Sc3NbO [Pm-3m]; DFT-PBEsol; mean atomic volume: 16.7 Å^3/atom
RbHgAuS2 [Cmme, #67]; r2SCAN+SOC; mean atomic volume: 28.0 Å^3/atom
TaW3Ni2 [Fmm2]; SevenNet-l3i5 (machine-learned potential); mean atomic volume: 14.6 Å^3/atom
H4NF [P63mc]; MS1; mean atomic volume: 10.2 Å^3/atom; vs experiment: volume 10.17 Å³/atom (diffraction)
CdO [Fm-3m], -1.2% biaxial strain in the (001) plane; DFT-PBEsol; mean atomic volume: 12.9 Å^3/atom; vs experiment: unstrained CdO (Fm-3m): volume 12.94 Å³/atom (diffraction)
La2Ag2O5 [C2/m, #12], -1.5% biaxial strain in the (100) plane; SevenNet-l3i5 (machine-learned potential); mean atomic volume: 15.4 Å^3/atom
Ta2VMo2 [R-3m, #166]; BLYP; mean atomic volume: 16.9 Å^3/atom
K2GaCl5 [I4mm, #107]; DFT-r2SCAN; mean atomic volume: 29.4 Å^3/atom
Y2SH4 [R-3m, #166]; r2SCAN-L; mean atomic volume: 11.8 Å^3/atom
AlBP2 [P-4m2, #115]; MS2; mean atomic volume: 15.7 Å^3/atom
L12 TiIr3 [Pm-3m, #221], +1% biaxial strain in the (001) plane; OFR2; mean atomic volume: 14.3 Å^3/atom; vs experiment: unstrained TiIr3 (Pm-3m): volume 14.36 Å³/atom (diffraction)
Y2O2BrI [P4mm, #99]; SevenNet-l3i5+D3(BJ) (machine-learned potential); mean atomic volume: 22.2 Å^3/atom
InGa2P2Sb [Imm2], -2.25% uniaxial strain along [010]; DFT-r2SCAN; mean atomic volume: 24.4 Å^3/atom
In2Ga2P3As [Fmm2]; DFT (LDA); mean atomic volume: 22.6 Å^3/atom
RbScZnBrCl5 [P1, #1]; DFT-HSE06; mean atomic volume: 30.7 Å^3/atom
rutile-type MgH2, at 4.5 GPa; DFT (LDA); mean atomic volume: 9.0 Å^3/atom; vs experiment: MgH2 (P42/mnm) at ambient pressure: volume 10.27 Å³/atom (diffraction)
CaAg2Te2 [P-3m1, #164]; DFT-PBEsol; mean atomic volume: 26.3 Å^3/atom
NaLa2TaS4O2 [P1, #1]; DFT-PBEsol; mean atomic volume: 20.9 Å^3/atom
ZrCoAs [F-43m], +2.4% biaxial strain in the (001) plane; r2SCAN-L; mean atomic volume: 17.0 Å^3/atom
BeCd3SeTe3 [Cm, #8]; vdW-DF3-opt1; mean atomic volume: 29.7 Å^3/atom
Na2SnBr4 [Cmmm, #65]; DFT-PBEsol; mean atomic volume: 30.6 Å^3/atom
1T-SnSSe, +1% uniaxial strain along [11-20]; r2SCAN+D3(BJ); mean atomic volume: 24.7 Å^3/atom
KLi2Sb [Pmmn, #59]; PBEsol+D3; mean atomic volume: 25.8 Å^3/atom
MgPd2Al [Fm-3m]; PET-OMat-S (machine-learned potential); mean atomic volume: 15.2 Å^3/atom
beta-InSe [P63/mmc, #194], +1% uniaxial strain along [11-20]; PET-OMAD-S+D3(BJ) (machine-learned potential); mean atomic volume: 27.6 Å^3/atom
CaCuP [P63/mmc, #194]; DFT-HSE06; mean atomic volume: 18.6 Å^3/atom
Zr2Ru3Sn [P-3m1, #164]; DFT-r2SCAN; mean atomic volume: 16.9 Å^3/atom
wurtzite GaN [P63mc, #186], -1% biaxial strain in the (10-10) plane; TM (remark: doubtful: the cell isn't fully relaxed); mean atomic volume: 11.3 Å^3/atom; vs experiment: unstrained GaN (P63mc): volume 11.52 Å³/atom (diffraction)
Sr3N2 [P-3m1]; DFT-HSE06; mean atomic volume: 24.4 Å^3/atom
ZrTi3C4 [Pm-3m, #221]; PET-OMAD-S (machine-learned potential); mean atomic volume: 10.7 Å^3/atom
rhombohedral Sb [R-3m, #166], +1% biaxial strain in the (11-20) plane; PBEsol+SOC; mean atomic volume: 30.4 Å^3/atom; vs experiment: unstrained Sb (R-3m): volume 29.96 Å³/atom (4 K, diffraction)
KBa2O6I [Fm-3m]; DFT-PBEsol; mean atomic volume: 15.8 Å^3/atom